wurtzite AlSb, -3% biaxial strain in the (0001) plane by LDA -> atomic volume 27.1 Å³/atom [lab value: unstrained AlSb (F-43m): volume 28.86 Å³/atom (diffraction)]
bismuth vanadium sulfide (BiVS$_{4}$) in P2/m, +1% biaxial strain in the (100) plane by PBE+D3(BJ) -> magnetization M 0.03 μB per atom
rhenium cobalt silicide (ReCoSi$_{2}$) in P2$_{1}$ by GGA-PBEsol -> density of states N(E) averaged over approximately E$_{F}$ ± 0.2 eV 0.414 states/eV per atom
Zr3WGe3Si5 in P2, +2.25% shear strain between [010] and [100] by LDA -> calculated band gap 0.00 eV
C$_{5}$Si$_{4}$Ti in P3m1 by PET-OMat-S (machine-learned potential) (remark: without LO-TO splitting) -> highest optical phonon frequency at Γ 871 cm^-1
tantalum vanadium selenide (TaVSe$_{5}$) in I4mm by r²SCAN -> density of states N(E) averaged over approximately E$_{F}$ ± 0.2 eV 0.447 states/eV per atom, spin polarisation near the Fermi level 57.41 %
Pb-Sn compound PbSn in P4/mmm by PET-OMAD-S (machine-learned potential) -> atomic volume 30.2 Å³/atom
tin tungsten oxide (SnWO$_{5}$) in Cc by PET-OMat-S (machine-learned potential) -> atomic volume 12.6 Å³/atom
AsBrCd$_{2}$, sheet by PET-OMat-S (machine-learned potential) (remark: without LO-TO splitting) -> highest optical phonon frequency at Γ 203 cm^-1
Al$_{3}$As$_{6}$Ga$_{4}$P in R3m, at 3 GPa by PBE+D4 -> atomic volume 21.7 Å³/atom
osmium ruthenium arsenide (OsRuAs$_{4}$) in P2/m, +1.5% uniaxial strain along [001], other dimensions held by GGA-PBE -> strain energy 4.391 meV per atom, uniaxial stress (+ tensile, − compressive) 5.508 GPa
B$_{2}$NP, sheet, -3% biaxial strain in its plane by AM05 -> EA 3.09 eV